Simulation summary

Hg5BeSe2Te4 (P3m1)
functional: MACE-MPA-0 (machine-learned potential)
elastic stiffness c44: 13.43 GPa
polycrystalline Poisson's ratio ν (Hill average): 0.334
aggregate compressional wave velocity VP: 2.864 km/s
S-wave velocity of the polycrystalline material: 1.430 km/s
Debye characteristic temperature from elastic data: 149.7 K

Nb2RuAl3 (R-3m)
functional: DFT (PBEsol)
computed electronic band gap: 0.0 eV

Zn3SeTeS (Cc)
functional: DFT (PBEsol)
S-wave velocity of the polycrystalline material: 2.339 km/s
Debye characteristic temperature from elastic data: 273.9 K

orthorhombic Ga3Al3P4Bi2 (Pmm2, No. 25)
functional: r2SCAN meta-GGA
mass per unit volume: 4.867 g/cm3
avg. NN distance rNN: 2.425 Å
lattice parameter along the a axis: 4.054 Å
b lattice parameter: 12.18 Å
cell parameter along the c axis: 5.747 Å
avg. NN distance at the Bi site (4 neighbors): 2.687 Å

monoclinic Cd2Sn2SeTe3 (Pm, No. 6)
functional: DD-r²SCANH
computed electronic band gap: 1.1 eV

tetragonal HfAgZn4 intermetallic (P4/mmm, No. 123)
functional: DFT-LDA
electronic density of states near the Fermi level (within about 0.2 eV): 0.368 states/eV per atom

monoclinic CaAsH (P2_1/m, No. 11)
functional: PBEsol+SOC
Voigt–Reuss–Hill shear modulus: 25.36 GPa
VRH-averaged elastic modulus E: 63.30 GPa
polycrystalline Poisson's ratio ν (Hill average): 0.248
aggregate compressional wave velocity VP: 4.638 km/s
S-wave velocity of the polycrystalline material: 2.685 km/s
Debye characteristic temperature from elastic data: 337.0 K

Pb4SSe3 (R-3m)
functional: HSE06 hybrid DFT
atomic volume: 29 Å³/atom

monoclinic gallium aluminum bismuth antimonide (Ga3Al2Bi3Sb2) (C2, No. 5), biaxially strained by +0.8% in the (001) plane
functional: SevenNet-l3i5 (machine-learned potential)
atomic volume: 33 Å³/atom

trigonal Ga4TeS3 (P3m1, No. 156)
functional: rVV10
lowest ω_opt(Γ) (< 0 if imaginary): 20.13 cm⁻¹

MgHgO2 (P63/mmc)
functional: r2SCAN meta-GGA
remark: doubtful: two programs disagree under PBEsol
lowest ω_opt(Γ) (< 0 if imaginary): 19.83 cm⁻¹

hcp Fe (P6_3/mmc, No. 194), biaxially strained by +1.5% in the (11-20) plane
functional: r²SCAN+rVV10
electronic density of states near the Fermi level (within about 0.2 eV): 1.209 states/eV per atom
⟨vF⟩: 3.717 10⁵ m/s
ΔE vs. the undeformed cell: 9.229 meV per atom
average in-plane stress (tensile positive): 9.726 GPa

Ga2Al2N3As (Cm)
functional: AM05
electronic density of states near the Fermi level (within about 0.2 eV): 0.080 states/eV per atom

trigonal Sc3MnPb2 intermetallic (P-3m1, No. 164)
functional: r2SCAN meta-GGA
electronic density of states near the Fermi level (within about 0.4 eV): 0.665 states/eV per atom
spin polarization ratio near the Fermi energy: -55.03 %
Voigt–Reuss–Hill shear modulus: 21.27 GPa
VRH-averaged elastic modulus E: 57.88 GPa
highest phonon frequency at q = 0 for the cell used in the calculation: 208.1 cm⁻¹
largest single-site spin moment (m_max): 4.141 Bohr magnetons

L10 PdMn (P4/mmm, No. 123), -2.25% axial strain along [110] at fixed cross-section
functional: r2SCAN meta-GGA
electronic density of states near the Fermi level (within about 0.4 eV): 0.419 states/eV per atom
highest phonon frequency at q = 0 for the cell used in the calculation: 224.7 cm⁻¹
largest single-site spin moment (m_max): 4.237 Bohr magnetons
ΔE vs. the undeformed cell: 5.858 meV per atom
σ (uniaxial, tension positive): -5.748 GPa
measured: unstrained PdMn (CuAuI type, P4/mmm): ordered moment 4.4 μB (for Mn, 298 K, neutron diffraction)

ZnGa2GeN4 (I-42m), +3% biaxial strain in the (001) plane
functional: DFT (PBEsol)
atomic volume: 12 Å³/atom

SO2 (P212121), +3% shear strain between [001] and [010]
functional: r²SCAN+D3(BJ)
ΔE vs. the undeformed cell: 0.438 meV per atom
shear stress component: 0.274 GPa

orthorhombic WCo intermetallic (Pmma, No. 51)
functional: vdW-DF2
ΔHf: 0.1 eV atom⁻¹

tetragonal zirconium germanide (Zr2Ge) (P4/nmm, No. 129)
functional: WC
electronic density of states near the Fermi level (within about 0.2 eV): 0.658 states/eV per atom

tetragonal TaZr3Si4Te4 (I4mm, No. 107)
functional: vdW-DF-C09
remark: doubtful: it includes the strain energy of another functional's geometry
ΔHf: -0.7 eV atom⁻¹

YLa2Ga3 (P4/mmm)
functional: HSE06 hybrid DFT
computed electronic band gap: 0.0 eV

Au2AsPO8 (C2), +3.6% uniaxial strain along [010]
functional: DFT (PBEsol)
ΔE vs. the undeformed cell: 0.383 meV per atom
σ (uniaxial, tension positive): 0.232 GPa

rhombohedral mercury cadmium sulfide (Hg2Cd3S5) (R3m, No. 160), lattice fixed to that of Hg2Zn3S5
functional: GW (G₀W₀@r²SCAN)
computed Eg (direct): 1.398 eV

YAlO3 (P3m1)
functional: DFT (PBEsol)
compression modulus: 99 GPa
measured: YAlO3 (Pnma): bulk modulus 192 GPa (isothermal equation of state from diffraction to 8.8 GPa)